monoclinic ThCdK2TeS3 (Pm, #6) by PBEsol => computed VBM–CBM gap 1.22 eV
orthorhombic Ga3In2P3Se3 (Pmm2, #25) by LDA => computed VBM–CBM gap 0.38 eV
akimotoite (MgSiO3) (R-3, #148), sheared by +2.25% between the [11-20] and [0001] axes by HSE06 (remark: without LO-TO splitting) => maximum zone-center phonon frequency (no LO-TO splitting) 814 1/cm; vs experiment: unstrained MgSiO3 (R-3): highest zone-centre phonon = 802 cm⁻¹ (powder, 293 K, Raman spectroscopy)
hexagonal CuBeP (P6_3mc, #186) by MS1 => formation energy from the elements -0.13 eV per atom
tetragonal AlV2Nb (I4/mmm, #139) by HSE03 => computed VBM–CBM gap 0.00 eV
cubic RuTiK2C6 (Fm-3m, #225), fixed K2TiRuO6 cell by HSE06 => near-Fermi-level density of states (DOS, window half-width ≈ 0.2 eV) 0.346 states/eV per atom
Tl2VF6 (Fm-3m), +0.8% uniaxial strain along [111] by r2SCAN => net magnetic moment μ 0.11 μB/atom
trigonal SbSCl (P3m1, #156) by HSE06+D3(BJ) => frequency of the lowest Γ-point optical mode (negative values denote imaginary frequencies) 91.66 1/cm